Computed values

Crystal & Space group & Case & Theory & Remark & Result & lab value \\
\hline
tetragonal Ge$_{2}$Mn$_{2}$Sm & #139 & - & HISS & - & density of electronic states g(E) within roughly 0.2 eV on either side of the Fermi level 0.206 states/eV per atom; spin polarization around the Fermi energy -21.17 %; maximum site-projected spin moment 5.100 Bohr magnetons & - \\
bcc strontium & - & (111) biaxial strain, ε = +0.75% & optB88-vdW & - & density of electronic states g(E) within roughly 0.2 eV on either side of the Fermi level 1.074 states/eV per atom; Fermi velocity averaged over the Fermi surface 2.993 10⁵ m/s; total energy per atom referenced to zero strain 0.588 meV atom⁻¹; mean in-plane normal stress in the tension-positive convention 0.245 GPa & - \\
trigonal La$_{2}$PbSe$_{3}$ & #164 & - & r²SCAN & - & density of electronic states g(E) within roughly 0.2 eV on either side of the Fermi level 0.411 states/eV per atom & - \\
tetragonal HfNbZn$_{6}$ & #123 & - & r²SCAN & - & density of electronic states g(E) within roughly 0.2 eV on either side of the Fermi level 0.460 states/eV per atom & - \\
HfNbSi2C4 & P3m1 & - & GGA-PBEsol & - & density of electronic states g(E) within roughly 0.2 eV on either side of the Fermi level 0.377 states/eV per atom & - \\
tetragonal YPt$_{2}$B$_{2}$C (yttrium platinum borocarbide) & #139 & +1% [001] uniaxial strain & GGA-PBEsol & - & density of electronic states g(E) within roughly 0.2 eV on either side of the Fermi level 0.365 states/eV per atom; total energy per atom referenced to zero strain 1.252 meV atom⁻¹; axial stress under uniaxial loading (tensile positive) 3.173 GPa & - \\
MoCo2Ti & I4/mmm & - & WC & - & density of electronic states g(E) within roughly 0.2 eV on either side of the Fermi level 1.153 states/eV per atom; Fermi velocity averaged over the Fermi surface 3.249 10⁵ m/s & - \\
tetragonal CuPd$_{2}$Sn & #123 & - & GGA-PBEsol & - & density of electronic states g(E) within roughly 0.2 eV on either side of the Fermi level 0.390 states/eV per atom; Fermi velocity averaged over the Fermi surface 6.948 10⁵ m/s & - \\
cubic Co$_{4}$N (tetracobalt nitride) & #221 & (001) biaxial strain, ε = +0.75% & PBEsol+SOC & - & density of electronic states g(E) within roughly 0.2 eV on either side of the Fermi level 1.364 states/eV per atom; maximum site-projected spin moment 1.908 Bohr magnetons; largest magnitude of the atomic orbital moment μ$_{L}$ 0.149 Bohr magnetons & Co4N (Pm-3m): ordered moment = 1.48 μB (film, for Co, 300 K, XMCD) \\
cubic NbOs$_{3}$ & #221 & - & optB88-vdW & - & density of electronic states g(E) within roughly 0.2 eV on either side of the Fermi level 1.077 states/eV per atom; Fermi velocity averaged over the Fermi surface 4.851 10⁵ m/s; G$_{H}$ 168.1 GPa; Hill-averaged Young's modulus 431.1 GPa; C12 246.4 GPa; C44 204.0 GPa & - \\
Cu2AuGaSe4 & I-42m & +2% biaxial strain in the (100) plane & GGA-PBEsol & doubtful: the average over energy may be far from the value at the Fermi level itself, and can even change the other way & density of electronic states g(E) within roughly 0.2 eV on either side of the Fermi level 0.582 states/eV per atom & - \\
tetragonal Al$_{5}$Ni$_{4}$Ru & #123 & - & DFT-LDA & - & density of electronic states g(E) within roughly 0.2 eV on either side of the Fermi level 0.458 states/eV per atom & - \\